Al₄As₃Sb [No. 160], +2% biaxial strain parallel to (0001) / PET-OMAD-S (machine-learned potential) (remark: without LO-TO splitting) / top zone-centre optical mode 355 cm^-1
Sr₂CoWS₆ [No. 225], at a pressure of 8 GPa / AM05 / largest atomic spin magnetic moment 0.562 Bohr magnetons
HfZr₂SiO₈ [No. 25], lattice parameters set to HfZr₂TiO₈ values / GGA-PBE / average nearest-neighbour interatomic distance 2.013 Å / mean bond length between the Si site and its 4 nearest neighbours 1.953 Å
In4PAs2Sb [Cm] / GGA-PBEsol / mean bond length between the In site and its 4 nearest neighbours 2.664 Å
K₆InAuS₄ [No. 148] / GGA-PBEsol / volume per atom 33.1 Å³ per atom
Pd₂BiAs [No. 187], lattice parameters set to Pd₂BiSb values / GGA-PBE / average nearest-neighbour interatomic distance 2.777 Å / mean bond length between the As site and its 6 nearest neighbours 2.792 Å
W3ReSe2Te6 [Pm] / PBE+D3(BJ) / formation energy per atom -0.14 eV/atom
Co₇PtPd₆ [No. 123], at a pressure of 12 GPa / GGA-PBEsol / total magnetic moment per atom 1.07 Bohr magnetons per atom
zincblende CdTe, -1.6% uniaxial strain parallel to [001] / MACE-MPA-0 (machine-learned potential) / lowest zone-center optical phonon frequency (negative if imaginary) 122.7 cm^-1
AlScFe2O6 [R3] / GGA-PBEsol / ρ 4.688 g cm⁻³ / average nearest-neighbour interatomic distance 1.925 Å / unit-cell edge length a 5.014 Å / c-axis lattice parameter 13.65 Å / mean bond length between the Sc site and its 6 nearest neighbours 2.103 Å
MgAl₂O₄ spinel, at a pressure of 1.5 GPa / HSE06@PBE / computed minimum vertical band gap 7.158 eV
Li₂MgPb [No. 194], +2.4% biaxial strain parallel to (101̄0) / r²SCAN / volume per atom 23.6 Å³ per atom; vs measured: unstrained Li2MgPb (Fm-3m): volume 19.49 Å³/atom (diffraction)
Ca₄Co₃F₁₄ [No. 189] / PBE+U / formation energy per atom -3.34 eV/atom
NaSbBr2Cl2 [Pm], +3% biaxial strain in the (100) plane / vdW-DF-cx / computed minimum vertical band gap 2.013 eV
In₂GaAlP₄ [No. 115] / GGA-PBE / polycrystalline shear wave velocity 3.117 km s⁻¹ / θ_D from elastic constants 360.3 K
Fe₂Co₂PdNi₃ [No. 25] / r²SCAN / total magnetic moment per atom 1.50 Bohr magnetons per atom
TiNbCN [P4/mmm] / rSCAN / computed band gap E_g 0.00 eV
CrZn₃As₂Cl₂ [No. 35] / MACE-MPA-0 (machine-learned potential) / volume per atom 21.3 Å³ per atom
wurtzite ZnS [P63mc], started as wurtzite / GGA-PBE / formation energy per atom -0.82 eV/atom; vs measured: ZnS (phase not stated): formation enthalpy -202.9 kJ/mol, or -1.051 eV/atom (298 K)
Nb₂S₃Te [No. 31] / r2SCAN+D3(BJ) / formation energy per atom -1.09 eV/atom
thortveitite-type Mn₂P₂O₇ [No. 12], +1% biaxial strain parallel to (100) / r²SCAN / largest atomic spin magnetic moment 4.573 Bohr magnetons
Sb4S3Se3 [Pmc21], +2.4% uniaxial strain along [001] / PBE+D3(BJ) / electron effective mass 0.38 m_0
AlYLu₂O₆ [No. 155] / TPSS (remark: doubtful: it includes the strain energy of another functional's geometry) / formation energy per atom -3.31 eV/atom
cubic LaTiO₃, -2.4% biaxial strain parallel to (001) / optB88-vdW / average DOS within approximately ±0.2 eV of the Fermi level 0.408 states/eV per atom / average in-plane stress (σ_xx + σ_yy)/2 (tensile > 0) -9.631 GPa
MoSeTe [No. 6] / LDA (remark: doubtful: it includes the strain energy of another functional's geometry) / formation energy per atom -0.48 eV/atom
AlB₂ [No. 191] / LDA / volume per atom 8.2 Å³ per atom
YGa₃N₄ [No. 221] / LDA / volume per atom 10.8 Å³ per atom
Ta₄Co₇Cu [No. 12], +0.5% biaxial strain parallel to (100) / GGA-PBEsol / maximum first-shell Cu–neighbour separation r_max 2.363 Å / out-of-plane strain ε_⊥ for the (100) orientation -0.350 %
high quartz (SiO₂) / GGA-PBE / formation energy per atom -2.80 eV/atom; vs measured: SiO2 (alpha quartz, P3121): formation enthalpy -910.94 kJ/mol
Ga2AsSb [Pmm2], -2.4% biaxial strain in the (100) plane / MACE-MPA-0 (machine-learned potential) / volume per atom 25.8 Å³ per atom
CoAg₂Cu₅ [No. 156] / r²SCAN (remark: doubtful: it includes the strain energy of another functional's geometry) / formation energy per atom 0.18 eV/atom
MgGd2IrO6 [P21/c] / PBE+U / unit-cell edge length a 5.394 Å / b-axis lattice constant 5.759 Å / c-axis lattice parameter 9.410 Å / conventional unit-cell parameter β 124.5 degrees